Calculated properties

DFT-PBEsol gives rhombohedral ScGaAl2N4 [R3m, no. 160] a conduction-band effective mass of 0.53 m0.
Experiment gives ScNi (Pm-3m) at ambient pressure a volume of 15.94 Å³/atom (diffraction). PET-OMAD-S (machine-learned potential) predicts that ScNi [Pm-3m] (at 12 GPa) has a volume of 14 A^3/atom.
PET-MAD-S 1.6 (machine-learned potential) gives rhombohedral GaScN2 [R-3m, no. 166] (in the unit cell of GaAlN2) an arithmetic mean of the Voigt and Reuss shear moduli of 226.7 GPa, a VRH-averaged elastic modulus E of 580.0 GPa, an elastic constant C11 of 749.5 GPa, an elastic constant C12 of 293.5 GPa, an elastic constant C13 of 284.9 GPa and an elastic constant C33 of 720.9 GPa.
DFT-PBEsol gives B3 beryllium telluride a volume of 22 A^3/atom.